DFT results

With HSE06+D3, we obtain for C$_3$Cl$_3$N$_3$ (C2/c) (at 8 GPa) a computed band gap E$_g$ of 4.68 eV.

With HSEsol, we obtain for D022 vanadium trialuminide (+2% biaxial strain in the (110) plane, other dimensions held) a computed band gap E$_g$ of 0.00 eV.

With PBEsol0, we obtain for In$_3$GaAl$_2$As$_5$P (Cm) a computed band gap E$_g$ of 1.83 eV.

With GW (G0W0 from PBE), we obtain for KSnSb (P63mc) a computed band gap E$_g$ of 0.41 eV. In experiments on it, the band gap is 0.54 eV (powder, diffuse reflectance).

Calculations on Mg2CdHgTe4 (I-4) (-3% biaxial strain in the (001) plane) with HSE yield a computed band gap E$_g$ of 1.91 eV.

With sX-LDA, we obtain for PbCdSe$_2$ (Pmmn) a computed band gap E$_g$ of 0.57 eV.

With HSE, we obtain for Y$_2$Au$_2$In (P4/mbm) a computed band gap E$_g$ of 0.00 eV.

With GGA-PBEsol, we obtain for Sn$_3$Ge$_4$S$_3$Se$_4$ (R3m) a computed band gap E$_g$ of 0.00 eV.